First-principles data

monoclinic Ag2MgMnO4 (P2/m, #10) by hybrid DFT (HSE06) -> computed smallest valence-to-conduction band separation at the same k-point 2.31 eV
orthorhombic CsHgTl (Pnma, #62) by DFT (r2SCAN) -> mass density 7.78 g/cm³, energy above the lowest-energy combination of other phases 30 meV atom⁻¹, cohesion energy 1.28 eV per atom, electronic DOS g(E_F) 0.20 per eV per atom
monoclinic Zr8ON2 (C2/m, #12) by DFT (r2SCAN) -> net spin moment 0.00 Bohr magnetons per atom
monoclinic Ca2AgTaO6 (P21/m, #11) by first-order quasi-harmonic phonons in HSE06 (with r²SCAN's k-mesh correction) -> vibrationally corrected HSE06 volume V at T = 300 K 13.07 Å^3/atom, fraction of the positive expansion contribution compensated by NTE modes (mode Grüneisen parameter γ_i < 0) at 300 K, calculated with HSE06 0.00 %
orthorhombic CaNiGa2 (Cmcm, #63) by DFT (r2SCAN) -> cell volume per atom 18.0 Å^3/atom [lab value: volume = 18.29 Å³/atom (293 K, diffraction)]
BaCa2UN4 (Fmm2) by DFT (r2SCAN) -> K_0 86 GPa
orthorhombic NbW (Cmmm, #65) by DFT (r2SCAN) -> enthalpy of formation -0.04 eV per atom
monoclinic KTa2Se4 (Pm, #6), (110) facet by r²SCAN+rVV10 -> surface energy per unit area 0.36 J m⁻²
HfTaPd6 (P4/mmm) by DFT (r2SCAN) -> net spin moment 0.00 Bohr magnetons per atom
DyAsTe (Pnma) by hybrid DFT (HSE06) (remark: 4f levels left out) -> computed smallest valence-to-conduction band separation at the same k-point 0.67 eV
chalcopyrite lithium aluminum telluride, bands: hse06, direction: fastest, kelvin: 300, field: 100, length: 50, height: 0.28 by ensemble Monte Carlo (on r²SCAN's valleys corrected by HSE06, with an input set by hand) (remark: with an input chosen by hand) -> electron ⟨v⟩ over the first 50 nm travelled at F = 100 kV/cm 0.89 10⁷ cm/s, longitudinal electron mobility (∥ E, Monte Carlo) 160 cm²/(V s)
MgCu2 (Cmcm) by r²SCAN+rVV10, from the Fermi surface -> average Drude plasma frequency 7.77 eV
cubic antimony (Sb) (Im-3m, #229) by Meep, on r²SCAN+rVV10 -> dense-line contrast of the mask 93.0 %, two-pitch best-focus delta of the mask 17.6 nm
Cu2BeSiS4 (I-42m) by DFT (r2SCAN) -> shear elastic modulus 45 GPa, Young's modulus of elasticity 117 GPa
MgZn3Se4 (I-42m) by HSEsol -> electronic dielectric constant 5.63, lowest optical phonon frequency at Γ 73 cm⁻¹, wavenumber of the highest vibrational mode at the Brillouin zone center with TO–LO splitting 318 cm⁻¹
monoclinic MgSbF5 (P21/c, #14) by r²SCAN+rVV10 -> shear elastic modulus 30 GPa, Young's modulus of elasticity 75 GPa